B1WC gives AsNO in Cc, no. 9 (lattice parameters set to PNO values) a calculated electronic band gap of 4.0 eV. MACE-MPA-0 (machine-learned potential) gives Sc2S in P4/nmm, no. 129 (remark: without LO-TO splitting) a highest-frequency Γ mode without LO–TO splitting of 313 cm-1. DFT (PBEsol) gives A15 W3Si a density of electronic states g(E) within roughly 0.4 eV on either side of the Fermi level of 0.420 states/eV per atom and a maximum zone-centre phonon frequency ω_max of the modelled cell of 327.9 cm-1. AFQMC gives CsRbNaAlH6 in F-43m, no. 216 a cohesive energy of 2.388 eV atom⁻¹. DFT (PBEsol) predicts that Ti3V3MoW2Co3 in Imm2, no. 44 has a polycrystalline longitudinal elastic wave velocity vl of 6.028 km/s, a transverse sound velocity vt of the polycrystalline aggregate of 3.201 km/s and a θD from elastic constants of 449.3 K. DD-r2SCANH gives GaAl2N3 in Imm2, no. 44 (+0.75% [001] uniaxial strain) a calculated Eg^dir of 5.264 eV. Experiment gives GaAl2N3 (alloy, P63mc) a band gap of 4.87 eV (film, optical transmittance and reflectance). hybrid DFT (HSE06) predicts that SrNiAuCd in R3m, no. 160 has an atomic volume of 24 Å³/atom. PET-OMAD-S (machine-learned potential) gives Ba2CuAu in P63/mmc a Hill-averaged shear modulus GH of 21.38 GPa, a polycrystalline Young's modulus (Hill) of 49.17 GPa, an elastic stiffness constant C11 of 47.78 GPa, an elastic stiffness constant C12 of 21.77 GPa, an elastic stiffness constant C13 of -2.55 GPa and an elastic stiffness constant C33 of 82.35 GPa. DFT (r2SCAN) gives NaLuP2O6 in R3 a calculated Eg^dir of 1.993 eV. DFT (r2SCAN) predicts that Nb4InC2Te in P-6m2 has an electrical resistivity at 300 K of 49 uOhm cm. DFT (PBEsol) gives Tl2H2I3Br in Fmm2, no. 42 an atomic volume of 31 Å³/atom. r2SCAN+D3(BJ) gives TiSnPt3Se10 in P3m1, no. 156 (1.5 GPa) a minimum optical phonon frequency ω_min at the Γ point (imaginary modes negative) of 20.43 cm-1. SevenNet-0 (machine-learned potential) gives TiNbGa6 in P4/mmm, no. 123 a Hill-averaged shear modulus GH of 30.85 GPa, a polycrystalline Young's modulus (Hill) of 84.71 GPa, an elastic stiffness constant C11 of 167.3 GPa, an elastic stiffness constant C12 of 144.8 GPa, an elastic stiffness constant C13 of 62.30 GPa and an elastic stiffness constant C33 of 153.0 GPa. hybrid DFT (HSE06) predicts that Ba2LaNbO6 in I4/m, no. 87 (+1.6% [100] uniaxial strain, lateral dimensions fixed) has an average nearest-neighbor distance ⟨dNN⟩ of 2.191 Å, a min. La–1NN distance of 2.368 Å and a longest La bond length in the first coordination shell of 2.409 Å. PET-OMAD-S (machine-learned potential) gives Sc2Ni2Ge in Immm (+3% biaxial strain in the (010) plane) (remark: without LO-TO splitting) a highest-frequency Γ mode without LO–TO splitting of 269 cm-1. DFT (LDA) gives CaTiF6 in C2/m a calculated Eg^dir of 4.838 eV. PET-OMat-S+D3(BJ) (machine-learned potential) predicts that Ga2Al2PAs3 in Cm has an atomic volume of 22 Å³/atom. CHGNet 0.3.0 (machine-learned potential) predicts that post-perovskite MgGeO3 in Cmcm, no. 63 (biaxially strained by +0.5% in the (100) plane) has an atomic volume of 10 Å³/atom. In experiments on unstrained MgGeO3 (C2/c), the volume is 10.88 Å³/atom (293 K, diffraction). DFT (LDA) gives BaMgBiBr in R-3m, no. 166 a calculated electronic band gap of 1.0 eV. SCAN gives B2 ScPd a density of electronic states g(E) within roughly 0.4 eV on either side of the Fermi level of 0.580 states/eV per atom. B3PW91 gives Y2Se3 in R-3c, no. 167 (remark: without LO-TO splitting) a highest-frequency Γ mode without LO–TO splitting of 201 cm-1. DFT (r2SCAN) predicts that RbCdIrBr4Cl2 in C2, no. 5 ((100) in-plane biaxial strain of +3.6%, no out-of-plane cell relaxation) has a calculated Eg^dir of 2.279 eV. hybrid DFT (HSE06) predicts that Cs2YbCl4 in I4/mmm (-0.75% biaxial strain in the (001) plane) has a minimum optical phonon frequency ω_min at the Γ point (imaginary modes negative) of 33.00 cm-1. DFT (PBEsol) predicts that CsCl-type RuSi (sheared by +2.25% between the [110] and [001] axes) has a density of electronic states g(E) within roughly 0.2 eV on either side of the Fermi level of 0.110 states/eV per atom, an elastic strain energy of 1.696 meV atom⁻¹ and a shear stress τ of 2.007 GPa.